formula & space group & system & experiment & theory & remark & result \\
\hline
hcp iron & - & substitutional Ta (Ta_Fe), substituted fraction x = 1/36 & - & r²SCAN & - & DOS within ~0.4 eV of EF 0.979 states/eV per atom; spin polarization around the Fermi energy -68.42 %; total spin moment per cell 94.76 Bohr magnetons; largest single-site spin moment (m_max) 2.904 Bohr magnetons \\
tantalum hemicarbide (Ta2C) & P-31m, No. 162 & (10-11)-oriented surface, thickness t = 10.1 Å & - & HSE & doubtful: it includes the strain energy of another functional's geometry & E_surf 3.24 J/m2 \\
SrLa2Sn2 & P4/mbm & Pb substituting for Sn, 1 in 12 & - & r²SCAN & - & lattice constant a 9.079 Å; length of lattice vector c 4.208 Å; ⟨dNN⟩ (dopant site, 8-fold coordination) 3.430 Å; change in average atomic volume 0.273 % \\
Sn3NiPd2Sc3 & P-62m, No. 189 & neutral Sc vacancy (V_Sc), simulation box of 27 atoms & - & GGA-PBEsol & - & DOS within ~0.4 eV of EF 0.434 states/eV per atom \\
NiPd3Se4 & P42/m, No. 84 & neutral Se vacancy (V_Se), 32-atom simulation cell, with respect to the elemental phases & - & HSE & doubtful: it includes the strain energy of another functional's geometry & defect formation enthalpy ΔHf 3.40 eV \\
SnPdZr & Pnma, No. 62 & (010)-oriented surface, thickness t = 6.8 Å & - & vdW-DF3-opt2 & doubtful: it includes the strain energy of another functional's geometry & E_surf 1.63 J/m2 \\
Y2Ba2O5 & C2/m, No. 12 & (010)-oriented surface, thickness t = 4.3 Å & - & HSE & - & IP 4.41 eV \\
Ba2CdSe2F2 & P-4m2 & - & - & DD-r2SCANH & - & calculated largest eigenvalue gap in the neighborhood of the Fermi level 3.691 eV; calculated energy separation between the highest filled and lowest empty states 3.691 eV \\
silicon phosphide (SiP) & P-3m1, No. 164 & neutral native Si interstitial (Si_i), 36-site supercell, μ_P at the P-rich limit & - & r2SCAN+D3(BJ) & - & defect formation enthalpy ΔHf 3.32 eV \\
Ir3Rh & I4/mmm & (100) surface, 7.6 Å film & - & HSE & - & DOS within ~0.2 eV of EF 1.266 states/eV per atom \\
TaW3S7Se & Pm & P substituting for S (site 5 of 7), 1 in 28 & - & GFN1-xTB (tight binding) & - & DOS within ~0.4 eV of EF 0.418 states/eV per atom \\
TiMo2RuN4 & P-3m1 & O substituting for N (next to 3 Mo and 3 Ti), 1 in 16 & - & r²SCAN & - & lattice constant a 2.867 Å; length of lattice vector c 11.14 Å; ⟨dNN⟩ (dopant site, 6-fold coordination) 2.210 Å; change in average atomic volume 0.561 % \\
W2Ba3O9 & R-3m, No. 166 & Rb incorporated on the Ba sublattice (Rb_Ba) (site 2 of 2), substituted fraction x = 1/6 & - & r2SCAN+rVV10 & - & total spin moment per cell 1 Bohr magnetons; largest single-site spin moment (m_max) 0.174 Bohr magnetons \\
CoTa5 & C2/m, No. 12 & - & - & MACE-MPA-0 (machine-learned potential) & - & bulk modulus K 202 GPa \\
Al4P3As & P3m1, No. 156 & (11-20)-oriented surface, thickness t = 5.8 Å & - & HSE & - & electron affinity χ 4.22 eV \\
silicon carbide (SiC) & Amm2, No. 38 & neutral C vacancy (V_C) (next to 4 Si), 48-site supercell, μ_C at the C-rich limit & - & MS1 & doubtful: it includes the strain energy of another functional's geometry & defect formation enthalpy ΔHf 1.78 eV \\
Cu2Ni3 & R-3m, No. 166 & - & - & r²SCAN & - & DOS within ~0.2 eV of EF 0.794 states/eV per atom; spin polarization around the Fermi energy -61.09 %; largest single-site spin moment (m_max) 0.783 Bohr magnetons \\
Au2CaGe2 & I4/mmm, No. 139 & Al incorporated on the Ge sublattice (Al_Ge), substituted fraction x = 1/10 & - & HSE & - & substitution energy E_sub -0.42 eV \\
BaAgF6 & R-3m & (11-20) surface, 11.3 Å film & - & r²SCAN & - & DOS within ~0.2 eV of EF 0.433 states/eV per atom \\
Al4CuNi2 & R-3m, No. 166 & - & - & r²SCAN & - & calculated VBM–CBM gap 0.00 eV \\
AlMg6O8 & Fm-3m, No. 225 & - & - & MS-B86bl & - & DOS within ~0.4 eV of EF 0.569 states/eV per atom \\
Zn4Mg2S3Se3 & Pm, No. 6 & Br incorporated on the Se sublattice (Br_Se) (site 3 of 3), substituted fraction x = 1/6 & - & r2SCAN+rVV10 & - & calculated largest eigenvalue gap in the neighborhood of the Fermi level 2.314 eV; calculated energy separation between the highest filled and lowest empty states 0.000 eV \\
Bi2NiAu & P-3m1, No. 164 & - & - & PBEsol+DMFT & - & largest paramagnetic-state d-shell local moment at long times 0.052 Bohr magnetons; highest instantaneous on-site magnetic moment of the d electrons 0.952 Bohr magnetons \\
In5NP2Sb2 & R3m, No. 160 & - & - & PET-OMat-S (machine-learned potential) & - & frequency of the lowest Γ-point optical mode (negative values denote imaginary frequencies) 26.30 1/cm \\
wurtzite AlN & P63mc & Se substituting for N, 1 in 24 & - & HSE & doubtful: it includes the strain energy of another functional's geometry & substitution energy E_sub 6.51 eV \\
Hg3MgTe4 & R3m, No. 160 & (11-20)-oriented surface, thickness t = 4.6 Å & - & GGA-PBEsol & - & electron affinity χ 3.60 eV \\
KRuTeO6 & P312 & (11-20) surface, 7.8 Å film & - & HSE & not the ground state & E_surf 0.50 J/m2 \\
Cs2NaUCl6 & Fm-3m & - & formation enthalpy = -2200 kJ/mol, or -2.28 eV/atom (298.15 K, solution calorimetry) & OFR2 & - & formation energy from the elements -2.05 eV atom⁻¹ \\
NpAsTe & P4/nmm, No. 129 & Sb incorporated on the Te sublattice (Sb_Te), 12.5% Sb substitution & - & GGA-PBEsol & - & lattice constant a 4.060 Å; length of lattice vector c 8.630 Å; ⟨dNN⟩ (dopant site, 5-fold coordination) 3.082 Å; change in average atomic volume -0.499 % \\
NbK3O2Se2 & Fmm2, No. 42 & - & - & GGA-PBEsol & - & bulk modulus K 15 GPa \\
6H-FeBaO3 & P63/mmc, No. 194 & K incorporated on the Ba sublattice (K_Ba) (site 2 of 2), substituted fraction x = 1/6 & - & r2SCAN+rVV10 & doubtful: it includes the strain energy of another functional's geometry & substitution energy E_sub 3.77 eV \\
LaSrSi4 & I-4m2, No. 119 & neutral Sr vacancy (V_Sr), 30-atom simulation cell, with respect to the elemental phases & - & r2SCAN+SOC & doubtful: it includes the strain energy of another functional's geometry & defect formation enthalpy ΔHf 3.12 eV \\